compound; symmetry; case; functional; total magnetic moment per atom [μ_B/atom]; lab value
SnCoRu2; F-43m; -; r2SCAN; 1.16; -
CoB; P-6m2; lattice parameters set to RuB values; r2SCAN; 0.51; -
CoCsCl3; P63/mmc; ε_biax = +1.5% in the (0001) plane; HSE03; 0.60; -
FeNb2Ta3; Cmmm; collinear AFM, moments changing sign from one (010) plane to the next; HSE06; 0.00; -
inverse Heusler CoMn2Ge; F-43m; ε_biax = -1.5% in the (001) plane; LDA; 0.75; unstrained CoMn2Ge (F-43m): saturation moment per atom = 0.7475 μB (polycrystal, 5 K, SQUID)
MnPdO4; C2/m; -; HSE06+D3(BJ); 0.50; -
Al4Co5; I4/mmm; ε_biax = -3% in the (001) plane; LDA; 0.23; -
CrNa3H6; C2/m; ε_biax = -1.5% in the (001) plane; TM; 0.10; -
NaTbS2; R-3m; -; rMS-RPBEl; 1.50; -
Sc2MnCuCd4; Amm2; -; r2SCAN; 0.41; -
Al3Cu6Eu2Ba; C2/m; ε_biax = +1.2% in the (010) plane; TM; 1.18; -
In2CuCoNi2; P3m1; (0001) in-plane biaxial strain of +3%, no out-of-plane cell relaxation; r2SCAN; 0.29; -